Compound  Symmetry  Case  experiment  Functional  Remark  Result
ZnS2C2O6F6  R-3, #148  -  -  r²SCAN+D3(BJ)  -  orientationally averaged effective hole mass (harmonic average) 2.578 m_0
Sc2NbZn (110) surface  P4/mmm, #123  8.7 Å film  -  PBEsol+DMFT  -  maximum dynamically screened moment of a d shell in the paramagnetic state 0.215 μB; max. instantaneous d moment 1.828 μB; quasiparticle mass enhancement factor m*/mb 1.045
BaLa2ZnO5  I4/mcm, #140  gallium-for-zinc substitution, 1 in 4  BaLa2ZnO5 (I4/mcm): optical gap 4.7 eV (roughly, from a Tauc plot for an indirect gap, at an unstated temperature, by diffuse reflectance, on a powder)  r²SCAN  -  computed widest DOS gap near the Fermi level EF 3.575 eV; computed energy separation between the highest filled and lowest empty states 0.000 eV
In2Ga2AlSb5  I-4m2  (100) surface, 4.4 Å film  -  HSE12s  -  ionization potential 5.22 eV
Hf3TiCrN4  Cm  -  -  SevenNet-l3i5 (machine-learned potential)  -  mean atomic volume 11.9 A^3/atom
MgCrP2O7  C2, #5  neutral oxygen vacancy (site 4 of 4), 33-atom cell  -  optB86b-vdW+U  -  net spin magnetization integrated over the cell 12 μB; maximum local spin moment 3.759 μB
Au2Cu (10-10) surface  P-62m, #189  6.5 Å film  -  vdW-DF-C09  doubtful: it includes the strain energy of another functional's geometry  surface formation energy 1.71 J m-2
Ti2CoGa  P4/mmm  (110) surface, 9.8 Å film  -  WC  doubtful: it includes the strain energy of another functional's geometry  surface formation energy 1.83 J m-2
Si2C  I-4m2, #119  bismuth-for-silicon substitution (next to 4 C), 1 in 20  -  GGA-PBEsol  -  electronic density of states near the Fermi level (within about 0.4 eV) 0.246 states/eV per atom
Pt4Ni5 (110) surface  C2/m, #12  10.0 Å film  -  r²SCAN  -  magnetic moment per atom 0.71 μ_B/atom
ζ′-Au5Sn  -  titanium-for-gold substitution (next to 9 Au and 3 Sn), 1 in 20  -  PBEsol+DMFT  -  maximum dynamically screened moment of a d shell in the paramagnetic state 0.533 μB; max. instantaneous d moment 1.762 μB
MgNb2Rh3 (110) surface  P4/mmm, #123  8.2 Å film  -  r²SCAN  -  surface formation energy 2.11 J m-2
CuAlSnSe4  Imma, #74  neutral antisite tin on the copper sublattice, 28-atom cell, from the pure elements  -  r²SCAN+rVV10  -  formation enthalpy 1.79 eV
Mg5Hf3  P4/mmm, #123  -  -  PET-OMat-S (machine-learned potential)  -  mean atomic volume 22.5 A^3/atom
SrRuIrSi2 (100) surface  I-4m2, #119  12.5 Å film  -  HSE  -  electron work function 3.92 eV
ordered Zn0.25Cd0.75GeN2  P1, #1  -  -  HSE  -  computed bandgap 2.52 eV